DFT results

## CaF2-type PtAl2, +1% axial strain in the [111] direction
MACE-MPA-0 (machine-learned potential) results
volume: 17 Å³ per atom
measured: unstrained PtAl2 (Fm-3m): volume = 17.20 Å³/atom (diffraction)

## PtAgIr6 (space group P4/mmm)
HSE06 hybrid DFT results
volume: 14 Å³ per atom

## Mn2CoIn (space group F-43m)
DFT (PBEsol) results
remark: doubtful
volume: 13 Å³ per atom

## HgSnSeTe (space group P63mc), under 3 GPa
DFT-LDA results
volume: 28 Å³ per atom

## SnSi6C3Ge4 (space group Cm)
DFT-LDA results
volume: 16 Å³ per atom

## IrSb (space group P63/mmc)
PET-MAD-S 1.6 (machine-learned potential) results
volume: 20 Å³ per atom

## α-CF4 (space group C2/c), under 8 GPa
HSE06+D3 results
remark: doubtful: two programs disagree under rVV10
volume: 10 Å³ per atom
measured: CF4 (C2/c) at ambient pressure: volume = 13.28 Å³/atom (diffraction)

## MnO (space group Cm), under 4 GPa
r2SCAN meta-GGA results
volume: 12 Å³ per atom
measured: MnO (Fm-3m) at ambient pressure: volume = 10.97 Å³/atom (diffraction)

## In4BiAs2Sb (space group P-4m2)
MACE-MPA-0 (machine-learned potential) results
volume: 34 Å³ per atom

## Cs2PdHgBr6 (space group I4/mmm)
LAK results
volume: 36 Å³ per atom

## UTi2 (space group Fd-3m)
DFT (PBEsol) results
volume: 18 Å³ per atom

## BiSe2 (space group P-1), under 4 GPa
r²SCAN+D3(BJ) results
volume: 26 Å³ per atom

## V6MnCo (space group Cmmm)
r2SCAN meta-GGA results
volume: 12 Å³ per atom

## Hf2TiO (space group Cc)
r2SCAN meta-GGA results
volume: 16 Å³ per atom

## Zr3TaNb8 (space group R3m), ε_biax = +0.5% in the (10-10) plane
DFT (PBEsol) results
volume: 19 Å³ per atom

## HfZn3AlGa2 (space group C2/c)
r2SCAN meta-GGA results
volume: 18 Å³ per atom